## PdK2Si5S12 [P4/n, No. 85]
HSE06 results
theoretical electronic band gap: 2.65 eV

## Zn4Be12PoSe15 [R3m]
r²SCANh results
theoretical electronic band gap: 3.15 eV

## Y2BeTe4 [Pnma]
HSE06 results
theoretical electronic band gap: 1.87 eV

## ZnYAsO [R-3m, No. 166]
r²SCAN+rVV10 results
theoretical electronic band gap: 1.08 eV
experiment: ZnYAsO (P4/nmm): band gap = 1.9 eV (optical)

## thallium selenide (TlSe2) [I4/mcm, No. 140]
r²SCAN+rVV10 results
theoretical electronic band gap: 0.00 eV

## CuMg2Sr2BaLiP4 [P3, No. 143]
HSE06 results
theoretical electronic band gap: 1.29 eV

## Ba2CaO6 [C2/c, No. 15]
r2SCAN results
theoretical electronic band gap: 2.73 eV

## GeTeS [P2_1/c, No. 14]
HSE06 results
theoretical electronic band gap: 1.87 eV